First-principles data

At the r2SCAN+rVV10 level, C6FeGe2N6 in No. 147 (at p = 2 GPa) (remark: doubtful: the cells may differ in a second way, such as a distortion that only some of them made, so their differences needn't come from the stated change) shows a volume per atom of 13.7 Å³ per atom.

According to r²SCAN, CoPd4RuSi3 in No. 38 has a volume per atom of 13.5 Å³ per atom.

According to r2SCAN+D3(BJ), C2H2N2O in No. 62 (at p = 4 GPa) has a volume per atom of 9.1 Å³ per atom.

At the vdW-DF3-opt2 level, O4Sn3Zn in No. 38 shows a volume per atom of 17.7 Å³ per atom.

At the SG4 level, Au5In2Sn2 in No. 164 (at p = 0.5 GPa) shows a volume per atom of 20.9 Å³ per atom.

At the GGA-PBEsol level, Ge2Pt2Ru5Si2 in No. 156 shows a volume per atom of 14.6 Å³ per atom.

At the MACE-MPA-0 (machine-learned potential) level, AgFeO6Ta in No. 149 shows a volume per atom of 12.1 Å³ per atom.

At the OFR2 level, AlAsS2 in No. 13 shows a volume per atom of 19.2 Å³ per atom.

According to r2SCAN+D3(BJ), AsSe2 in C2/m (at 8 GPa) has a volume per atom of 19.9 Å³ per atom.

At the PET-OMat-S (machine-learned potential) level, SmCoSi in P4/nmm shows a volume per atom of 18.5 Å³ per atom.

At the GGA-PBEsol level, VTaO4 in P2/c shows a volume per atom of 10.7 Å³ per atom.

At the GGA-PBEsol level, B2GaO6Y in No. 148 shows a volume per atom of 10.1 Å³ per atom.

At the r2SCAN+D3(BJ) level, STeTi in No. 156 (biaxial ε∥ = +3.6%, (0001) plane) shows a volume per atom of 24.5 Å³ per atom.

According to PET-OMat-S (machine-learned potential), SiCoGe in Pnma (-2% uniaxial strain along [010]) has a volume per atom of 14.4 Å³ per atom.

According to GGA-PBEsol, BiO6Sr3 in No. 148 (uniaxial [0001] strain of -1%) has a volume per atom of 16.3 Å³ per atom.

Experiment gives Mn2O3 (Ia-3) a volume of 10.45 Å³/atom (diffraction). According to r²SCAN, bixbyite Mn2O3 in No. 206 has a volume per atom of 10.4 Å³ per atom.

At the PET-MAD-S 1.6 (machine-learned potential) level, Mg3HgZn2S6 in P1 (P1 order with 47% unlike pairs) shows a volume per atom of 22.2 Å³ per atom.

At the SevenNet-l3i5 (machine-learned potential) level, Nb2Ti in No. 63 (biaxial ε∥ = -2%, (100) plane) shows a volume per atom of 17.6 Å³ per atom.

According to PET-OMat-S (machine-learned potential), Si2W3 in No. 127 (biaxial ε∥ = +1%, (001) plane) has a volume per atom of 14.7 Å³ per atom.

According to GGA-PBEsol, In4AsSb3 in Fmm2 has a volume per atom of 33.0 Å³ per atom.

At the GGA-PBEsol level, Ag2CaSe4Sn in No. 121 shows a volume per atom of 28.4 Å³ per atom.

According to r²SCAN, Ti2CuAl2 in I4mm (-1% biaxial strain in the (001) plane) has a volume per atom of 14.9 Å³ per atom.

At the optB88-vdW level, 1T-HfS2 shows a volume per atom of 22.4 Å³ per atom.

In the lab, TiPdGe (P-62m) shows a volume of 15.52 Å³/atom (293 K, diffraction). According to PET-OMat-S (machine-learned potential), TiPdGe in P-62m has a volume per atom of 15.9 Å³ per atom.